Simulation summary

crystal & space group & case & theory & calculated E_gap [eV] & observed \\
\hline
ordered Hf0.5Ti0.5Ni & - & (11-20)-oriented slab, film thickness ~8 Å, plane indexed on the ordered lattice & optPBE-vdW & 0.0 & - \\
BaSrBiAt & R3m & - & sX-LDA & 1.0 & - \\
GaInAs2 & Pmc21 & - & sX-LDA & 0.4 & Ga0.5In0.5As (alloy, F-43m): band gap = 0.81 eV \\
Y3GaSi3 & Imm2 & - & r2SCAN+SOC & 0.0 & - \\
AlB3PSb3 & Pm & - & HSE06 & 0.0 & - \\
Ba3SrCa2O6 & P-62m & - & HSEsol & 4.0 & - \\
ZrTi6Ge4(0001) surface & R-3m & thickness t = 7.0 Å & WC & 0.0 & - \\
Ti3Rh4Au & R-3m & - & v2-sregTM & 0.0 & - \\
MgZrO3(11-20) surface & R-3 & thickness t = 5.3 Å & PBEsol & 4.1 & - \\
NbW3S8 & R-3m & - & GFN1-xTB (tight binding) & 0.0 & - \\
Sc3Co2Pd(110) surface & P4/mmm & thickness t = 4.4 Å & HSE06 & 0.0 & - \\
Ti2Co2In(100) surface & P4/mbm & thickness t = 10.5 Å & HISS & 0.0 & - \\
Pd2Bi & P-62m & - & HSE06 & 0.0 & Pd2Bi (B8_1, P63/mmc): band gap = 0 eV (a metal, no gap) \\
VB & Pnma & - & PBEsol & 0.0 & VB (Cmcm): band gap = 0 eV (metallic, no gap) \\
SrCuBi(11-20) surface & P6_3/mmc & thickness t = 4.6 Å & HSE06 & 1.4 & - \\
Hf5Te4(101) surface & I4/m & thickness t = 7.0 Å & HSEsol & 0.0 & - \\
La2SbTe3(100) surface & P4/nmm & thickness t = 11.1 Å & HSE06 & 0.0 & - \\
CePd2In8 & C2/m & - & rVV10 & 0.0 & - \\
ZrTiSn & - & (001)-oriented slab, around 8 Å in thickness, indices relative to the ordered structure's axes, outermost Sn exchanged for Si & MS-B86bl & 0.0 & - \\
Li4TeSeO8 & P222_1 & - & SCAN & 2.6 & - \\
V5Pd & C2/m & (100) surface, 8.9 Å film & r²SCAN & 0.0 & - \\
A15 Nb3Ga & - & - & HISS & 0.0 & band gap = 0 eV (a metal, no gap) \\
Cu2SiS3 & Imm2 & - & r2SCAN+D4 & 0.4 & Cu2SiS3 (Cc): band gap = 2.56 eV (powder) \\
B2PAs(110) surface & I-42d & thickness t = 11.5 Å & HISS & 1.3 & - \\
NbRhAu & I4mm & (110) surface, 7.1 Å film & HISS & 0.0 & - \\
HfPdAgIn(110) surface & F-43m & thickness t = 9.3 Å & HSE06 & 0.0 & - \\
Mg7In2(10-10) surface & P-31m & thickness t = 9.5 Å & PBEsol & 0.0 & - \\
PbO2 & - & (010) film, about 15 Å thick & PBEsol & 0.2 & - \\
RbCaBrI2(010) surface & P2_1/m & thickness t = 4.6 Å & HSE06 & 5.1 & - \\
CaAuCuGe2(100) surface & I-4m2 & thickness t = 10.6 Å & PBEsol & 0.0 & - \\
YNiGe3(100) surface & Cmmm & thickness t = 8.1 Å & HSE06 & 0.0 & bulk YNiGe3 (Cmmm): band gap = 0 eV (a metal, no gap) \\
Zn4SSe2Te & Amm2 & - & PBEsol & 0.6 & - \\